Simulation summary

We ran hybrid DFT (HSE06) on RhIr2 (I4/mmm) and found that its cell volume per atom is 13.8 Å3/atom. We ran hybrid DFT (HSE06) on rhombohedral YCd2SbO6 (R3, no. 146) (+2.25% shear deformation between [0001] and [11-20]) and found that its theoretical energy band gap is 3.53 eV. We ran PET-OMAD-S (machine-learned potential) on rhombohedral In5N2PAs2 (R3m, no. 160) (under biaxial strain of +2.4% in the (0001) plane, other dimensions fixed) and found that its total energy per atom referenced to zero strain is 12.02 meV per atom and its average in-plane stress (tensile positive) is 3.439 GPa. When KBC (P-6m2) is calculated with DFT-PBEsol, the cell volume per atom is 11.4 Å3/atom. When tetragonal MgHfN2 (I41/amd, no. 141) is calculated with PET-OMat-S (machine-learned potential), the ΔHf is -1.53 eV per atom. When Al2SSe2 (I41md) is calculated with DFT (r2SCAN), the cell volume per atom is 27.4 Å3/atom. When tetragonal LaIrAl6 (P4/mmm, no. 123) is calculated with vdW-DF-cx, the theoretical energy band gap is 0.00 eV. When rhombohedral FrICl2 (R-3m, no. 166) is calculated with DFT (r2SCAN), the a-axis length is 6.451 Å, the unit-cell parameter c is 12.52 Å, the calculated density is 4.648 g/cm³, the average nearest-neighbor distance ⟨dNN⟩ is 2.845 Å and the avg. distance from Fr to its 8 NNs is 3.740 Å. When rhombohedral SrAu2Ga (R-3m, no. 166) is calculated with DFT-PBEsol, the compression modulus is 62 GPa. When cubic Pd (palladium) (Fm-3m, no. 225) (uniaxially strained by +0.8% along [111]) is calculated with DFT (r2SCAN), the ρλ figure of merit for basal-plane transport is 4.319 10⁻¹⁶ Ω m², the ρλ along the c-axis is 4.793 10⁻¹⁶ Ω m², the total energy per atom referenced to zero strain is 0.471 meV per atom and the axial stress under uniaxial loading (tensile positive) is 1.307 GPa. We ran hybrid DFT (HSE06) on monoclinic MgPbCdCuTe4 (P2/m, no. 10) and found that its ΔHf is -0.37 eV per atom. When tetragonal La3LuLi4O4 (I4mm, no. 107) is calculated with AM05, the density of electronic states g(E) within roughly 0.4 eV on either side of the Fermi level is 0.515 states/eV per atom. We ran vdW-DF-C09 on rhombohedral NiSnF6 (R-3, no. 148) (uniaxially strained by -1% along [0001]) (remark: doubtful: it relaxed to a cell whose proportions differ from the given one's by over 8%) and found that its maximum spin magnetic moment on a single atom is 1.661 μB, its total energy per atom referenced to zero strain is 0.194 meV per atom and its axial stress under uniaxial loading (tensile positive) is -0.510 GPa. When RbNbO3 (P4mm) is calculated with DFT (r2SCAN), the cell volume per atom is 16.2 Å3/atom. When RbNbO3 (P-1) is measured, the volume is 17.27 Å³/atom (diffraction). When hexagonal CaAg5 (P6/mmm, no. 191) is calculated with DFT (r2SCAN), the ab-plane electron-phonon resistivity at 300 K is 9.519 micro-ohm cm, the ρph(300 K) along c is 4.481 micro-ohm cm, the electron-phonon coupling constant λ is 0.300 and the electronic mean free path ℓ at 300 K is 16.25 nm. We ran SG4 on BaPdO3 (P6322) and found that its hole conductivity effective mass (directional harmonic mean) is 2.088 m0, its G_VRH is 34.03 GPa, its E_Hill is 90.63 GPa, its elastic stiffness coefficient c11 is 113.5 GPa and its elastic stiffness coefficient c12 is 68.95 GPa. We ran DFT (r2SCAN) on KNaPb2Br6 (R3) (+2.4% uniaxial strain along [1-100]) and found that its unit-cell parameter c is 20.39 Å, its calculated density is 4.382 g/cm³, its average nearest-neighbor distance ⟨dNN⟩ is 3.033 Å, its shortest Pb–X distance (X in the first shell) is 3.006 Å, its first-shell Pb bond distance (max.) is 3.078 Å and its average lateral strain is -0.976 %. When tetragonal Ti2CuGe (P4/mmm, no. 123) (-0.5% (001) biaxial strain) is calculated with DFT (r2SCAN), the lowest optical phonon frequency at Γ (imaginary shown as negative) is 122.5 cm-1. When trigonal Ge2As2Te5 (P-3m1, no. 164) (uniaxially strained by -0.75% along [11-20]) is calculated with vdW-DF-cx, the cell volume per atom is 27.0 Å3/atom. We ran DFT-PBEsol on Ca2PtNi3 (R-3m) and found that its elastic stiffness coefficient c33 is 207.9 GPa, its elastic stiffness coefficient c44 is 54.33 GPa, its orientationally averaged unscreened plasma frequency is 3.589 eV, its intraband plasma energy for polarisation parallel to the basal plane is 3.422 eV, its c-axis Drude plasma frequency is 3.900 eV and its product of resistivity and electron mean free path, averaged over directions is 11.33 10⁻¹⁶ Ω m². When rhombohedral Ir4Sb4Se3S (R3, no. 146) is calculated with PET-OMAD-S (machine-learned potential), the ΔHf is -0.48 eV per atom. When tetragonal BaFe2Se4 (I4/m, no. 87) is calculated with hybrid DFT (HSE06) (remark: not the ground state; doubtful: it includes the strain energy of another functional's geometry), the ΔHf is -0.83 eV per atom. When tetragonal CsAgHgSe2 (I-4m2, no. 119) is calculated with AM05, the cell volume per atom is 28.3 Å3/atom. When hexagonal LaPt3Cu2 (P6/mmm, no. 191) is calculated with DFT-PBEsol, the elastic stiffness coefficient c33 is 299.2 GPa, the elastic stiffness coefficient c44 is 66.19 GPa, the orientationally averaged unscreened plasma frequency is 4.380 eV, the intraband plasma energy for polarisation parallel to the basal plane is 3.886 eV, the c-axis Drude plasma frequency is 5.230 eV and the product of resistivity and electron mean free path, averaged over directions is 14.06 10⁻¹⁶ Ω m².